Calculated properties

Al2AsSb in P3m1, +2% uniaxial strain along [1-100] by PBEsol0 → calculated Eg^dir 1.584 eV
alpha-PbO2-type GeO₂ by PBE → lowest zone-center optical phonon frequency (negative if imaginary) 176.9 cm-1, average electronic part of the relative permittivity 4.744, n_avg (long-wavelength limit, mean over directions) 2.178 [measured: GeO2 (P42/mnm): electronic permittivity 4.1 (in the basal plane); GeO2 (amorphous): refractive index 1.607 (at 589 nm)]